{"compound": "SnC2SiO8", "space_group": "Imm2, #44", "method": "PW91", "hole effective mass mh* harmonically averaged over directions [m0]": 2.357}
{"compound": "HfTiN2 (110) surface", "space_group": "P4/mmm, #123", "system": "6.6 Å film", "method": "LDA", "remark": "doubtful: the k-mesh, or the interpolation on it, may be too coarse", "electronic density of states near the Fermi level (within about 0.2 eV) [states/eV per atom]": 0.435}
{"compound": "In2GaAl2AsSb4", "space_group": "C2", "method": "PBEsol", "energy relative to the composition-weighted average of Ga3Al2AsSb4 and In3Al2AsSb4 in their Imm2 forms [meV atom⁻¹]": 3.552}
{"compound": "2H-AgCoO2", "space_group": "P63/mmc", "system": "(11-20) surface, 4.3 Å film", "method": "PBEsol", "WF [eV]": 4.63}
{"compound": "Ca2NH (dicalcium nitride hydride)", "space_group": "P-3m1, #164", "lab value": "Ca2NH (Fd-3m): volume 16.28 Å³/atom (293 K, diffraction)", "method": "PBEsol", "V/N [Å3/atom]": 15.8}
{"compound": "ZrTiO4 (zirconium titanate)", "space_group": "Pmn21, #31", "system": "(100) slab, 7.8 Å film", "lab value": "bulk ZrTiO4 (alloy, Pbcn): band gap 3.65 eV (diffuse reflectance at room temperature)", "method": "HSE03", "calculated Eg^dir [eV]": 5.255}
{"compound": "alpha-cristobalite GeO2", "space_group": "P41212", "system": "Bi substituting for Ge, 1 in 8", "method": "PBE", "total magnetic moment per cell [μ_B]": 1, "maximum spin magnetic moment on a single atom [μ_B]": 0.178}
{"compound": "β-trisilicon tetranitride (0001) surface", "system": "5.9 Å film", "method": "HSE06@PBE", "E_vac − E_VBM [eV]": 7.05}
{"compound": "HfZr2NbN4", "space_group": "P-6m2, #187", "system": "carbon on the nitrogen site (next to 3 Nb and 3 Zr), 1 in 16", "method": "PBEsol", "unit-cell parameter a [angstrom]": 3.105, "unit cell dimension c [angstrom]": 10.88, "average distance from the impurity site to the 6 nearest atoms [angstrom]": 2.248, "volume change per atom [%]": 0.376}
{"compound": "NbPt2", "space_group": "Immm", "system": "(001) surface, 8.5 Å film", "method": "PBEsol", "E_surf [J/m^2]": 2.58}
{"compound": "LiNO2 (010) surface", "space_group": "Imm2, #44", "system": "12.9 Å film", "method": "PBE", "E_surf [J/m^2]": 0.23}
{"compound": "TaSe2", "space_group": "P63/mmc", "method": "LDA", "E_form [eV per atom]": -0.83}
{"compound": "Sn4GeSi7", "space_group": "Pm, #6", "system": "neutral hydrogen interstitial defect, 24-atom cell, from the pure elements", "method": "AM05", "remark": "doubtful: it includes the strain energy of another functional's geometry", "formation energy [eV]": 1.07}
{"compound": "Li4NH (lithium nitride hydride)", "space_group": "I41/a, #88", "system": "(001) slab, 12.3 Å film", "method": "WC", "remark": "doubtful: it includes the strain energy of another functional's geometry", "E_surf [J/m^2]": 0.87}
{"compound": "cubic dimagnesium germanide", "system": "neutral germanium monovacancy, 24-atom cell", "method": "PBE", "remark": "doubtful: the moment doesn't fit the electron count, so bands are partly filled on this k-mesh", "total magnetic moment per cell [μ_B]": 0.724, "maximum spin magnetic moment on a single atom [μ_B]": 0.012}
{"compound": "C40 tantalum disilicide (0001) surface", "space_group": "P6422, #181", "system": "10.9 Å film", "method": "r2SCAN", "electronic density of states near the Fermi level (within about 0.2 eV) [states/eV per atom]": 0.661}
{"compound": "In4AlP5", "space_group": "R3m, #160", "method": "PBEsol", "remark": "doubtful", "low-frequency dielectric constant": 13.5}
{"compound": "Pb3SSe2 (010) surface", "space_group": "Immm, #71", "system": "12.1 Å film", "method": "r2SCAN", "E_vac − E_VBM [eV]": 4.63}
{"compound": "GaAs", "space_group": "I-4m2", "system": "under +3% of biaxial strain in the (001) plane", "method": "PBEsol", "calculated E_LUMO − E_HOMO [eV]": 0.042}
{"compound": "Au2In3Sn (10-11) surface", "space_group": "R-3m, #166", "system": "12.0 Å film", "method": "PBEsol", "electronic density of states near the Fermi level (within about 0.2 eV) [states/eV per atom]": 0.388}
{"compound": "B20 RuGe", "space_group": "P213", "method": "PBEsol", "V/N [Å3/atom]": 14.1}
{"compound": "Sr2Co2O5", "space_group": "P4/mmm", "method": "WC", "remark": "doubtful", "electronic density of states near the Fermi level (within about 0.4 eV) [states/eV per atom]": 0.545, "spin polarisation in the vicinity of the Fermi level [%]": -82.41}
{"compound": "K3P", "space_group": "P63/mmc", "system": "neutral P vacancy, 24-atom cell", "method": "LDA", "mean outward NN displacement Δr around the defect [angstrom]": 0.141, "maximum atomic displacement in the host lattice [angstrom]": 0.378}
{"compound": "rutile HfO2", "space_group": "P42/mnm", "system": "(001) surface, 4.8 Å film", "lab value": "HfO2 (phase not stated): electron affinity 2.5 eV", "method": "HSE03", "EA [eV]": 2.01}